La4MnOSe6 (P63mc): theory against experiment

Lattice constant a: calculated: PBEsol 9.655 Å; r2SCAN 9.808 Å | lab: 9.76 Å (diffraction)
Lattice constant c: calculated: PBEsol 7.006 Å; r2SCAN 7.111 Å | lab: 7.072 Å (153 K, X-ray diffraction)
Volume: calculated: r2SCAN 24.72 Å³/atom | lab: 24.31 Å³/atom (diffraction)